IrCo2Al (Immm), (010) surface, 8.2 Å film by DFT-PBE -> calculated E_g 0.00 eV
Sc2Ti2O7 (C2/m, #12) by HSEsol -> calculated E_g 5.30 eV
TaNbAsP(11-20) surface (P3m1, #156), 6.7 Å thick layer by DFT-PBE -> calculated E_g 0.00 eV
CrAu3 (Pm-3m), (111) surface, 7.0 Å film by DFT-PBEsol -> calculated E_g 0.00 eV
ZrSnS4 (P2/m, #10), nanosheet, 1 layer thick by optB86b-vdW -> calculated E_g 0.25 eV
NbP(100) surface (I41md, #109), 5.0 Å thick layer by optB88-vdW -> calculated E_g 0.00 eV [expt.: bulk NbP (non-centrosymmetric tetragonal, I41md): band gap 0 eV (metallic, no gap)]
ordered Hf0.75Ti0.25O2 (I-42m, #121) by PBE0 -> calculated E_g 5.86 eV
W2AlSi3 (P4mm), (110) surface, 6.9 Å film by DFT-PBE -> calculated E_g 0.00 eV
Mg5In2 (C2/m, #12) by DFT (LDA) -> calculated E_g 0.00 eV
GeBiSbTe4 (R3m) by r2SCAN+rVV10 -> calculated E_g 0.30 eV [expt.: GeBiSbTe4 (trigonal, R-3m): band gap 0.2 eV]
ordered PtGe0.5Si0.5(010) surface (Pmc21, #26), 12.1 Å thick layer by DFT-PBEsol -> calculated E_g 0.00 eV
BaPbSr2Sn4O12 (P4/mmm, #123) by HSE06@PBE -> calculated E_g 3.03 eV
Be3CdO4 (Amm2) by HSE03 -> calculated E_g 3.67 eV
InAlPAs (P3m1), (11-20) surface, 8.2 Å film by HSE06@PBE -> calculated E_g 2.18 eV
Cd2ZnS3(100) surface (C2, #5), 12.0 Å thick layer by DFT-r2SCAN -> calculated E_g 2.15 eV
Mg6SiSnGe(100) surface (Imm2, #44), 6.9 Å thick layer by DFT-HSE06 (remark: doubtful: the step to a band edge, which was taken from another method's bands, may not hold here) -> calculated E_g 0.25 eV